MgPtSi [Pnma, no. 62], Sb_Si defect, 1 in 16 by hybrid DFT (HSE06) => energy of substitution 0.68 eV
La6IrTe2 [P31m, no. 157], Se_Te defect, 1 in 6 by hybrid DFT (HSE06) => N(E) within ~0.4 eV of EF 0.789 states/eV per atom
La2RhSn4(010) [Amm2, no. 38], 6.9 Å film by hybrid DFT (HSE06) (remark: doubtful: it includes the strain energy of another functional's geometry) => E_surf 1.15 J m-2
coesite (SiO2), Li_Si defect (site 1 of 2), 1 in 8 by WC => net μ_spin per cell 3 Bohr magnetons, largest on-site spin moment 0.621 Bohr magnetons
Zr4FeAg(110) [P4/mcc, no. 124], 9.2 Å film by DFT (r2SCAN) => average nearest-neighbor distance ⟨dNN⟩ 2.662 Å, z_max − z_min of the slab's atomic positions 8.405 Å, smallest interatomic separation 2.410 Å
SrZr2Pt2 [I4/mmm, no. 139], neutral O_i defect, 25-atom cell, from the pure elements by r2SCAN+rVV10 => E_f -3.54 eV
Y4AsSe3 [Pm-3m, no. 221], Te_Se defect, 1 in 12 by hybrid DFT (HSE06) => N(E) within ~0.4 eV of EF 0.388 states/eV per atom
antifluorite K2OsBr6, S_Br defect, 16.7% S by r2SCAN+SOC (remark: doubtful: a missing or small moment may come from starting with too little spin, or none) => net μ_spin per cell 1.825 Bohr magnetons, largest on-site spin moment 0.959 Bohr magnetons
Ba2SrAg12 [Fmmm, no. 69] by DFT (PBEsol) => calculated VBM–CBM gap 0.00 eV
Ca3Ga2O6(101) [I4/mmm, no. 139], 11.1 Å film by DFT-LDA => calculated lowest direct band-gap energy E_dir 2.274 eV
hexagonal GaTe [P63/mmc] by r2SCAN+D3(BJ) => N(E) within ~0.4 eV of EF 0.019 states/eV per atom
HfSn2GeO8 [P-4m2, no. 115] by DD-r2SCANH => calculated widest DOS gap near the Fermi level EF 4.543 eV, calculated energy of the lowest unoccupied state relative to the highest occupied state 4.543 eV
Co5NiAg2 [Cm, no. 8] by hybrid DFT (HSE06) (remark: doubtful: the cells may be in different spin or electronic states, so their differences needn't come from the stated change) => N(E) within ~0.4 eV of EF 0.321 states/eV per atom, spin polarization P close to the Fermi level -37.46 %, largest on-site spin moment 2.132 Bohr magnetons
LaYSi2O7 [C2, no. 5] by DFT (PBEsol) (remark: doubtful) => hole effective mass mh* harmonically averaged over directions 2.426 m_e
Sr3ScTa2O9 [P-3m1, no. 164], neutral Sc_Sr defect (site 2 of 2), 30-atom cell, from the pure elements by DFT-LDA (remark: doubtful: it includes the strain energy of another functional's geometry) => E_f 2.69 eV
NaLi2H3N2 [Pm], C substituting for N (4-fold site), 1 in 8 by TASK => net μ_spin per cell 1 Bohr magnetons, largest on-site spin moment 0.449 Bohr magnetons
Na2LiTaS4 [P-42m, no. 111], neutral v_Li defect, 32-atom cell, from the pure elements by DFT (PBEsol) => E_f 3.82 eV
full-Heusler TiCo2Si by PBEsol+SOC => magnetization M 0.49 μB/atom; vs expt.: saturation moment per atom 0.4725 μB (polycrystal, 2 K, SQUID-VSM saturation magnetization)
Ta4ZnC2P [P-6m2, no. 187], In_Zn defect, 1 in 4 by mBEEF => N(E) within ~0.4 eV of EF 0.323 states/eV per atom
NbVB2 [Pm, no. 6] by r2SCAN-L => N(E) within ~0.4 eV of EF 0.307 states/eV per atom
BaPt2Ga2 [I4/mmm, no. 139] by DFT (PBEsol) => N(E) within ~0.4 eV of EF 0.549 states/eV per atom
La2SeF2Cl2 [R-3m, no. 166], neutral Se_i defect, 28-atom cell, from the pure elements by rVV10 => E_f 2.04 eV
Bi2Si3O9 [P6_3/m, no. 176], B_Si defect, 1 in 6 by DFT (r2SCAN) => unit-cell parameter a 6.721 Å, c lattice constant 9.363 Å, mean distance between the dopant and its 4 nearest neighbours 1.479 Å, volume change per atom -4.465 %
KBaHgBi [F-43m, no. 216] by DFT (PBEsol) => average volume per atom 35.3 A^3/atom
Hf5Ru4In(110) [P4/mmm, no. 123], 4.5 Å film by DFT (r2SCAN) (remark: doubtful) => N(E) within ~0.2 eV of EF 0.735 states/eV per atom
stannite Cu2CdSnTe4, Mn_Cu defect, 25% Mn by DFT (r2SCAN) (remark: doubtful: the moment doesn't fit the electron count, so bands are partly filled on this k-mesh) => net μ_spin per cell 4.293 Bohr magnetons, largest on-site spin moment 4.407 Bohr magnetons
Co [Fm-3m], (111) surface, 6.0 Å film by DFT (PBEsol) => average nearest-neighbor distance ⟨dNN⟩ 2.423 Å, z_max − z_min of the slab's atomic positions 3.936 Å, smallest interatomic separation 2.423 Å
V3GeO8 [Immm, no. 71] by DFT (PBEsol) => magnetization M 0.25 μB/atom
Mg2AgGaS4 [Fmm2] by hybrid DFT (HSE06) => unit-cell parameter a 8.117 Å, unit-cell edge length b 8.119 Å, c lattice constant 10.76 Å, D_calc 3.319 g/cm^3, average nearest-neighbor distance ⟨dNN⟩ 2.361 Å, mean bond length at the Ga site for 4-fold coordination 2.283 Å
NiCuAl2(110) [Fm-3m, no. 225], 6.2 Å film by hybrid DFT (HSE06) (remark: doubtful) => N(E) within ~0.2 eV of EF 0.322 states/eV per atom
Bi3Te2Se2(110) [C2/m, no. 12], 4.2 Å film by DFT (r2SCAN) => E_surf 0.26 J m-2
TaFeSi(100) [Pnma, no. 62], 12.2 Å film by PET-OMat-S (machine-learned potential) => E_surf 2.99 J m-2